DFT results

Experimentally, In0.75Al0.25P (alloy, P63mc) has a band gap of 2.05 eV (nanostructure, 300 K, cathodoluminescence). DFT (PBE) gives neutral P on the In site (site 1 of 2) in ordered In₀.₇₅Al₀.₂₅P (space group No. 115) (32-atom supercell) a calculated largest E_g near the Fermi energy of 0.266 eV and a calculated ε(lowest unoccupied) − ε(highest occupied) of 0.039 eV.
HSE06 hybrid DFT predicts that a neutral Lu vacancy in CsLuS2 (space group P63/mmc) (32-atom cell) (remark: doubtful) has a calculated largest E_g near the Fermi energy of 2.625 eV, a total spin magnetic moment of the cell of 0.488 Bohr magnetons and a largest atomic spin magnetic moment of 0.058 Bohr magnetons.
HSE06 hybrid DFT gives TiSiC₂ (space group No. 160) a calculated largest E_g near the Fermi energy of 2.085 eV and a calculated ε(lowest unoccupied) − ε(highest occupied) of 2.085 eV.
LAK gives SnGe₂Si₃N₈ (space group No. 5) a calculated largest E_g near the Fermi energy of 3.237 eV and a calculated ε(lowest unoccupied) − ε(highest occupied) of 3.237 eV.